1. hexagonal Gd2O3 in P-3m1: GGA-PBEsol calculated bandgap 3.00 eV; vs lab value: Gd2O3 (Ia-3): band gap = 5.4 eV (at an unstated temperature)
2. Ta3W2Mo, (100) film, about 8 Å thick (on the ordered crystal's own axes), with Ru for the outermost W: MS0 calculated bandgap 0.00 eV
3. LiS in Fmmm, orthorhombic: HSE calculated bandgap 2.52 eV
4. KSnH in P2_1/m, monoclinic, (010) surface plane, 9.2 Å thick layer: r²SCAN+SOC calculated bandgap 0.41 eV
5. LaAuZn2 in Cmcm, orthorhombic, (001) surface plane, 6.8 Å thick layer: HSE calculated bandgap 0.00 eV
6. BaHfAs2 in R-3m: HISS+SOC calculated bandgap 0.00 eV
7. InSnI3 in C2/m, monoclinic, (110) surface plane, 17.2 Å thick layer: r²SCAN calculated bandgap 1.89 eV
8. La2PdRh in Pm, monoclinic: HSE calculated bandgap 0.00 eV